Computed values

Measurements on LiGaO2 (Pna21) find a linear thermal expansion coefficient of 10.1 10⁻⁶/K (along a, 293 to 1423 K, high-temperature X-ray powder diffraction). We ran PBEsol, quasi-harmonic to first order on LiGaO2 (lithium gallate) (I-42d) and found that its mean linear thermal expansion at 300 K by PBEsol is 9.7 10⁻⁶/K, its mean linear thermal expansion from 300 to 1000 K by PBEsol is 12.6 10⁻⁶/K, its mean Grüneisen parameter at 300 K by PBEsol is 0.90 and its thermal pressure coefficient at 300 K by PBEsol is 2.52 MPa/K.